Compound, Space group, System, Method, B_0 [GPa], observed
scandium nickel germanide (ScNiGe), "Pnma, no. 62", -, r2SCAN meta-GGA, 133, -
dirubidium molybdate, "C2/m, no. 12", -, r²SCAN+rVV10, 30, -
yttrium magnesium nickel silicide (Y₃Mg₃NiSi₂), "P6̄2m, no. 189", -, r2SCAN meta-GGA, 75, -
cubic Laves phase titanium diberyllide, -, -, r2SCAN meta-GGA, 128, -
Heusler CeCu₂In, -, -, DFT (PBE), 81, "bulk modulus 97 GPa (295 K, powder X-ray diffraction under pressure)"
SrRu4Rh2As4, Amm2, -, DFT (PBE), 180, -
BeB₂O₄, "Cc, no. 9", non-spin-polarized, r2SCAN meta-GGA, 245, -
sodium triborate, "P2₁/c, no. 14", -, r²SCAN+rVV10, 55, -
V3Ir5, Amm2, -, DFT (PBE), 296, -
Li₄Ti₄NbVF₃₀, "I4₁/a, no. 88", -, r²SCAN+rVV10, 30, -
Al4O3(AsO4)2, P-1, -, DFT (PBE), 136, -
yttrium tetraboride, "P4/mbm, no. 127", non-spin-polarized, r2SCAN meta-GGA, 183, "YB4 (P4/mbm): bulk modulus 185 GPa (powder, high-pressure X-ray diffraction)"
gold uranium oxide (AuUO₄), "P2₁/c, no. 14", -, r2SCAN meta-GGA, 89, -
A15 V₃Sn, -, -, DFT (PBE), 163, -
cesium sodium thorium fluoride (CsNaThF₆), "R3̄, no. 148", -, r2SCAN meta-GGA, 32, -
thallium tungsten fluoride (TlWF₇), "R3, no. 146", -, r²SCAN+rVV10, 27, -
Mn₃GeC, "Pm3̄m, no. 221", non-spin-polarized, r2SCAN meta-GGA, 264, -
RbV2OTe2, P4/mmm, -, r²SCAN+rVV10, 50, -
Gd-Ag compound GdAg₃, "Pm3̄m, no. 221", -, r2SCAN meta-GGA, 74, -
rubidium magnesium manganese fluoride (Rb₂MgMnF₆), "P4/mmm, no. 123", -, r²SCAN+U, 73, -
beryllium aluminum titanium oxide (BeAl₂TiO₆), "P2₁, no. 4", -, r2SCAN meta-GGA, 214, -
cesium lead indium oxide (CsPb₂InO₆), "Immm, no. 71", -, r²SCAN+rVV10, 52, -
W-In compound W₇In, "P4/mmm, no. 123", non-spin-polarized, r2SCAN meta-GGA, 278, -
vanadium rhenium boride (VRe₂B), "Cmcm, no. 63", -, r2SCAN meta-GGA, 335, -
osmium iridium boride (OsIrB₂), "P6̄m2, no. 187", -, r2SCAN meta-GGA, 349, -
KAgPo, "Pnma, no. 62", -, r²SCAN+rVV10, 32, -
YIr3Si2, Imma, -, r2SCAN meta-GGA, 218, -
magnesium metavanadate, "C2/c, no. 15", -, r2SCAN meta-GGA, 60, -
Sc-Ru-Sn compound ScRuSn, "P6̄2m, no. 189", -, r2SCAN meta-GGA, 133, -
löllingite (iron diarsenide), -, -, r²SCAN+rVV10, 155, -
SrTi(BO₃)₂, "P3̄1c, no. 163", -, r2SCAN meta-GGA, 120, -
Ru2SiP, P21, no spin, r2SCAN meta-GGA, 166, -